Simulation summary

We ran PBEsol on NaCl-type hafnium(IV) carbide (+0.5% biaxial strain in the (110) plane) and found that its mass density is 12.84 g/cm³, its nearest-neighbor distance averaged over all atoms is 2.306 Å, its shortest bond length from C to its first coordination sphere is 2.306 Å, its maximum first-shell C–neighbour separation r_max is 2.315 Å and its εzz (z normal to the (110) plane) is -0.247 %. In the lab, unstrained HfC (fcc, Fm-3m) shows a density of 12.76 g/cm³.
When K2BrF (P4/mmm) is calculated with PBEsol, the mass density is 2.547 g/cm³, the nearest-neighbor distance averaged over all atoms is 3.067 Å, the mean separation ⟨d⟩ between fluorine and its 6 closest neighbors is 3.068 Å and the mean separation ⟨d⟩ between bromine and its 6 closest neighbors is 3.068 Å.
We ran PBEsol on bcc elemental potassium and found that its mass density is 0.916 g/cm³, its nearest-neighbor distance averaged over all atoms is 4.515 Å, its length of lattice vector a is 5.214 Å and its mean K-site bond distance (CN = 8) is 4.515 Å. Experiment gives it a density of 0.86 g/cm³ (bcc) and a = 5.32 Å (bcc, 293 K).
We ran PBEsol on rock-salt cadmium monosulfide and found that its mass density is 6.105 g/cm³, its nearest-neighbor distance averaged over all atoms is 2.698 Å, its length of lattice vector a is 5.397 Å and its shortest distance between cadmium and a neighbouring atom is 2.698 Å. In the lab, it shows a = 5.464 Å (powder). In the lab, CdS (hexagonal, P63mc) shows a density of 4.826 g/cm³ (single crystal, 298 K).
When GaAg2Au (P-6m2) is calculated with PBEsol, the mass density is 12.09 g/cm³, the nearest-neighbor distance averaged over all atoms is 2.787 Å, the length of lattice vector a is 2.903 Å, the c-axis length is 9.083 Å and the mean Ga-site bond distance (CN = 12) is 2.827 Å.
When MoTiN (R3m) is calculated with PBEsol, the mass density is 7.317 g/cm³, the nearest-neighbor distance averaged over all atoms is 2.066 Å, the length of lattice vector a is 2.961 Å, the c-axis length is 14.15 Å and the mean N-site bond distance (CN = 6) is 2.073 Å.
We ran PBEsol on HgCd2S3 (Imm2) and found that its mass density is 5.764 g/cm³, its nearest-neighbor distance averaged over all atoms is 2.530 Å, its length of lattice vector a is 4.143 Å, its b-axis lattice constant is 12.41 Å, its c-axis length is 5.845 Å and its mean Hg-site bond distance (CN = 4) is 2.548 Å.
When InPd2Hf (Fm-3m) is calculated with PBEsol, the mass density is 12.25 g/cm³, the nearest-neighbor distance averaged over all atoms is 2.814 Å, the length of lattice vector a is 6.498 Å and the mean In-site bond distance (CN = 8) is 2.814 Å. When InPd2Hf (Fm-3m) is measured, a = 6.53 Å (L2_1 Heusler, polycrystal, powder XRD).
When PtRu2W (Fm-3m) is calculated with PBEsol, the mass density is 16.62 g/cm³, the nearest-neighbor distance averaged over all atoms is 2.662 Å, the length of lattice vector a is 6.146 Å and the mean Pt-site bond distance (CN = 8) is 2.662 Å.
We ran PBEsol on TiF2 (Fm-3m) and found that its mass density is 4.306 g/cm³, its nearest-neighbor distance averaged over all atoms is 2.207 Å, its length of lattice vector a is 5.098 Å and its mean F-site bond distance (CN = 4) is 2.207 Å. As measured, it has a = 5.156 Å (fluorite). As measured, TiF2 (phase not stated) has a density of 3.79 g/cm³ (powder, 298 K).
When Co2RuMo (P4/mmm) is calculated with PBEsol, the mass density is 10.85 g/cm³, the nearest-neighbor distance averaged over all atoms is 2.564 Å, the length of lattice vector a is 3.626 Å, the c-axis length is 3.668 Å and the mean Mo-site bond distance (CN = 12) is 2.574 Å.
When 3C-carborundum (F-43m) (-1% uniaxial strain along [110]) is calculated with PBEsol, the mass density is 3.226 g/cm³, the nearest-neighbor distance averaged over all atoms is 1.882 Å, the shortest bond length from Si to its first coordination sphere is 1.882 Å, the maximum first-shell Si–neighbour separation r_max is 1.889 Å and the average transverse strain is 0.158 %. Experiment gives unstrained SiC (β, F-43m) a density of 3.2 g/cm³ (powder).
When fluorite cadmium difluoride (Fm-3m) is calculated with PBEsol, the mass density is 6.428 g/cm³, the nearest-neighbor distance averaged over all atoms is 2.328 Å, the length of lattice vector a is 5.377 Å and the mean Cd-site bond distance (CN = 8) is 2.328 Å. Experiment gives CdF2 (Fm-3m) a density of 6.33 g/cm³ (298 K) and a = 5.388 Å.
When CaBe2Sb2 (P-3m1) is calculated with PBEsol, the mass density is 4.632 g/cm³, the nearest-neighbor distance averaged over all atoms is 2.619 Å, the length of lattice vector a is 4.160 Å, the c-axis length is 7.214 Å and the mean Sb-site bond distance (CN = 4) is 2.508 Å.
We ran PBEsol on tetragonal cesium hydrogen fluoride and found that its mass density is 3.975 g/cm³, its nearest-neighbor distance averaged over all atoms is 1.627 Å, its length of lattice vector a is 6.111 Å, its c-axis length is 7.692 Å and its mean Cs-site bond distance (CN = 8) is 3.065 Å. Measurements on it find a density of 3.86 g/cm³ and a = 6.14, c = 7.84 Å (α, 313 K).
We ran PBEsol on SnAg2Cu (Fm-3m) and found that its mass density is 9.726 g/cm³, its nearest-neighbor distance averaged over all atoms is 2.805 Å, its length of lattice vector a is 6.478 Å and its mean Cu-site bond distance (CN = 8) is 2.805 Å.